When AgYGe (No. 189) (-3% axial strain in the [11-20] direction) is calculated with GGA-PBEsol, the cell volume per atom is 19.7 Å³/atom. When Al2GaInO6 (No. 8) (+4.5% biaxial strain parallel to (010)) is calculated with GGA-PBEsol, the cell volume per atom is 11.6 Å³/atom. We ran GGA-PBE on Hg2AsF (No. 187) and found that its cell volume per atom is 24.6 Å³/atom. We ran GGA-PBE on AlScLu2O6 (No. 87) (remark: doubtful: it includes the strain energy of another functional's geometry) and found that its formation energy per atom is -3.18 eV/atom. We ran SevenNet-0+D3(BJ) (machine-learned potential) on ZrHfGeSiO8 (No. 82) and found that its cell volume per atom is 10.2 Å³/atom. We ran MACE-MPA-0 (machine-learned potential) on Nb2SnBaO6 (No. 123) and found that its frequency of the lowest Γ-point optical mode (negative values denote imaginary frequencies) is -36.50 1/cm. When AlW3 (No. 223) is calculated with rVV10, the formation energy per atom is -0.05 eV/atom. When Mg4As2O9 (P-3) (at 8 GPa) is calculated with GGA-PBE, the average electron effective mass is 0.39 m0. When NbTi2CN2 (No. 38) (-0.5% biaxial strain parallel to (100)) is calculated with PET-OMAD-S (machine-learned potential), the cell volume per atom is 9.9 Å³/atom. We ran GGA-PBE on A15 V3Ge (Pm-3n) and found that its formation energy per atom is -0.34 eV/atom. As measured, V3Ge (Pm-3n) has a formation enthalpy of -141.2 kJ/mol (cubic, 298 K). We ran MACE-MPA-0 (machine-learned potential) on hcp W (remark: without LO-TO splitting) and found that its maximum zone-center phonon frequency (no LO-TO splitting) is 142 1/cm. We ran revPBE on Zr2MoHfS8 (No. 12) and found that its density of states within about 0.4 eV of the Fermi energy is 0.364 states/eV per atom, its degree of spin polarisation around EF is 33.02 % and its largest on-site spin moment is 0.959 μ_B. When NbC (No. 194) (constrained to the NbN lattice) is calculated with RPBE, the density of states within about 0.2 eV of the Fermi energy is 0.227 states/eV per atom. When Al2CuRh (No. 99) is calculated with PET-OMat-S (machine-learned potential), the formation energy per atom is -0.50 eV/atom. We ran GGA-PBEsol on In4As3Sb (No. 42) and found that its calculated electronic band gap is 0.00 eV. We ran HSE06@PBE on ZnHgS2 (No. 156) and found that its calculated electronic band gap is 1.45 eV. We ran PBE0@PBE on zinc-blende BP (+2.4% biaxial strain parallel to (001)) and found that its calculated minimum direct band gap is 4.547 eV. Measurements on BP (F-43m) find a smallest direct gap of 4.25 eV (film, photo- and electroreflectance). When SnCu2S3 (No. 9) is calculated with PBEsol0 (remark: doubtful: the step to a band edge, which was taken from another method's bands, may not hold here), the calculated electronic band gap is 0.98 eV. We ran DFT-LDA on EuSiCO (No. 156) and found that its cell parameter a is 3.631 Å, its c lattice constant is 5.376 Å, its calculated density is 5.627 g/cc and its average distance from each atom to its closest neighbor is 1.972 Å. When TiMo2SnS8 (C2/m) is calculated with PET-OMat-S (machine-learned potential), the bulk modulus K is 39 GPa. We ran GGA-PBE on Al5Nb (No. 182) (+1.6% [0001] uniaxial strain, lateral dimensions fixed) and found that its frequency of the lowest Γ-point optical mode (negative values denote imaginary frequencies) is 111.7 1/cm. We ran PET-OMat-S (machine-learned potential) on smithsonite (ZnCO3) (-1% biaxial strain parallel to (10-10)) and found that its cell volume per atom is 9.7 Å³/atom. When unstrained ZnCO3 (R-3c) is measured, the volume is 9.39 Å³/atom (diffraction). We ran PET-OMat-S+D3(BJ) (machine-learned potential) on NiTiGe (No. 62) (under an applied pressure of 6 GPa) and found that its cell volume per atom is 13.0 Å³/atom. When Ba4Fe6ReO16 (C2) is calculated with PBE+U, the cell parameter a is 14.37 Å, the length of lattice vector b is 10.29 Å, the c lattice constant is 10.07 Å and the lattice angle β of the conventional cell is 134.4 degrees. We ran PBE+D3(BJ) on Zn6MgO7 (No. 44) and found that its average electron effective mass is 0.17 m0. When Hf2CuLaO6 (No. 123) is calculated with r²SCAN+D3(BJ), the cell volume per atom is 13.4 Å³/atom. When WMo5N6 (C2/m) (-1% uniaxial strain along [010]) is calculated with PET-OMAD-S (machine-learned potential), the cell volume per atom is 9.8 Å³/atom. When MoWC2 (No. 25) is calculated with GGA-PBEsol, the calculated density is 12.30 g/cc, the average distance from each atom to its closest neighbor is 2.185 Å, the cell parameter a is 2.820 Å, the length of lattice vector b is 2.898 Å, the c lattice constant is 5.017 Å and the mean distance between the molybdenum site and the 6 closest atoms is 2.190 Å. When TaSiC2 (Pm) is calculated with r²SCAN, the cell parameter a is 5.666 Å, the length of lattice vector b is 3.210 Å, the c lattice constant is 13.48 Å, the calculated density is 7.892 g/cc, the average distance from each atom to its closest neighbor is 1.942 Å and the lattice angle β of the conventional cell is 90.86 degrees. We ran GGA-PBE on gamma-Fe2SiO4 (No. 227) (biaxially strained by +3% in the (001) plane, cell otherwise fixed) and found that its density of states within about 0.4 eV of the Fermi energy is 0.463 states/eV per atom, its degree of spin polarisation around EF is -99.97 %, its largest on-site spin moment is 3.596 μ_B and its mean in-plane normal stress in the tension-positive convention is 10.70 GPa. In experiments on unstrained Fe2SiO4 (Pnma), the ordered moment is 4 μB (for Fe, 4.2 K, Fe I site). When Si2HfCN2 (No. 156) is calculated with GGA-PBE, the formation energy per atom is -0.40 eV/atom. We ran GGA-PBE on enargite (Cu3AsS4) (biaxially strained by +1% in the (001) plane, cell otherwise fixed) and found that its average distance from each atom to its closest neighbor is 2.306 Å, its minimum first-shell distance around Cu is 2.307 Å and its longest Cu bond length in the first coordination shell is 2.347 Å.